Calculated properties

PtSe2Br2, neutral Br vacancy defect (Vac(Br)) in a sheet, periodic cell with 20 atoms
functional: DFT (PBEsol)
remark: doubtful
valence band maximum below the vacuum level: 5.87 eV

rhombohedral CsLaTe2(11-20) surface in R3m, 7.0 Å slab
functional: HISS
conduction band minimum below the vacuum level: 2.38 eV

orthorhombic UWC2 in Pnma
functional: r2SCAN meta-GGA
unit cell dimension a: 5.629 Å
lattice constant b: 3.223 Å
c-axis lattice parameter: 11.02 Å
density: 14.81 g/cc
mean nearest-neighbour distance: 2.202 Å
smallest interatomic separation: 2.144 Å
experiment: a = 5.629, b = 3.251, c = 10.974 Å (on the paper's own axes)

tetragonal LuAlHF5 in I4mm
functional: PBEsol+D3(BJ)
harmonic mean of the directional hole effective masses: 7.468 m_0

hexagonal Ba2AgAuSb2 in P-6m2, substitutional Si impurity at the Sb site (Si(Sb)) (next to 3 Ag), on 1 of 8 sublattice sites
functional: r2SCAN+SOC
electronic density of states near the Fermi level (within about 0.4 eV): 0.220 states/eV per atom

rhombohedral Ti3AgTe6 in R-3
functional: DFT (PBEsol)
volume: 25.2 Å^3/atom

rhombohedral AgCu3Ni2Sn2(11-20) surface in R-3m, 6.4 Å slab
functional: DFT (PBEsol)
remark: doubtful
electronic density of states near the Fermi level (within about 0.2 eV): 0.450 states/eV per atom

tetragonal La2PbGe2 in P4/mbm
functional: DFT (PBEsol)
volume: 26.2 Å^3/atom